Simulation summary

Crystal, Symmetry, System, Theory, Remark, Result, experiment
C6H12AgN2O8, P-1, -, r2SCAN+D3(BJ)-ATM, -, electronic density of states near the Fermi level (within about 0.4 eV) 0.097 states/eV per atom, -
Ga4Ag3PdSrBa, "I212121, No. 24", uniaxially strained by +3% along [001], PBEsol, -, electronic density of states near the Fermi level (within about 0.4 eV) 0.535 states/eV per atom; E(ε) − E(0) 1.887 meV per atom; uniaxial stress (tension positive) 1.055 GPa, -
Ru2Co7Y3, "R-3m, No. 166", -, r2SCAN, -, electronic density of states near the Fermi level (within about 0.4 eV) 0.817 states/eV per atom; spin polarization around the Fermi energy -44.67 %; highest spin magnetic moment among all atomic sites 1.801 μB, -
Ge3Bi2Te6, "R3m, No. 160", -, rev-vdW-DF2, -, electronic density of states near the Fermi level (within about 0.4 eV) 0.228 states/eV per atom, -
RuIr5Ta2Ge4, "I4/mmm, No. 139", (001) in-plane biaxial strain of +2.4%, HSE06, -, electronic density of states near the Fermi level (within about 0.4 eV) 0.385 states/eV per atom; ⟨σ_∥⟩ (tension positive) 9.343 GPa, -
PdScLiGe, "P-43m, No. 215", (111) in-plane biaxial strain of -1%, EV93, "doubtful: the cells may differ in a second way, such as a distortion that only some of them made, so their differences needn't come from the stated change", electronic density of states near the Fermi level (within about 0.4 eV) 0.460 states/eV per atom, -
Al3In3N4As2, "P3m1, No. 156", -, MVS, -, electronic density of states near the Fermi level (within about 0.4 eV) 0.130 states/eV per atom, -
Mo3TiSSe7, "Cm, No. 8", pressurized to 1 GPa, r2SCAN+D3(BJ), -, electronic density of states near the Fermi level (within about 0.4 eV) 0.311 states/eV per atom, -
monoclinic wolframite-type copper tungstate, -, -, PBEsol, not the ground state, electronic density of states near the Fermi level (within about 0.4 eV) 0.324 states/eV per atom; spin polarization around the Fermi energy -44.16 %; Hill-averaged shear modulus G_H 41.52 GPa; E_Hill 111.5 GPa; highest spin magnetic moment among all atomic sites 0.617 μB; Poisson's ratio (Hill) 0.342, "CuWO4 (triclinic cuproscheelite, P-1): ordered moment 0.67 μB (for Cu)"
Co4FeV3, "I4/mmm, No. 139", pressurized to 2.5 GPa, r2SCAN, doubtful, electronic density of states near the Fermi level (within about 0.4 eV) 0.916 states/eV per atom; highest spin magnetic moment among all atomic sites 2.348 μB, -
GaAs5, "Cc, No. 9", pressurized to 2 GPa, r2SCAN-L, -, electronic density of states near the Fermi level (within about 0.4 eV) 0.300 states/eV per atom, -
hexagonal NiMg2, "P6222, No. 180", sheared by +1.5% between the [11-20] and [1-100] axes, optB88-vdW, -, electronic density of states near the Fermi level (within about 0.4 eV) 0.492 states/eV per atom, -
CdMgB4, "Cm, No. 8", -, BLYP, -, electronic density of states near the Fermi level (within about 0.4 eV) 0.213 states/eV per atom, -
SnGaMn, "I4/mmm, No. 139", magnetic moments reversed on every other (100) plane, optB86b-vdW, -, electronic density of states near the Fermi level (within about 0.4 eV) 0.664 states/eV per atom; highest spin magnetic moment among all atomic sites 2.648 μB, -
SnGe3C10, "R3m, No. 160", -, r2SCAN, -, electronic density of states near the Fermi level (within about 0.4 eV) 0.086 states/eV per atom, -
Pt2Re2Se5Te3, "P3m1, No. 156", -, rVV10, -, electronic density of states near the Fermi level (within about 0.4 eV) 0.603 states/eV per atom; spin polarization around the Fermi energy 13.09 %, -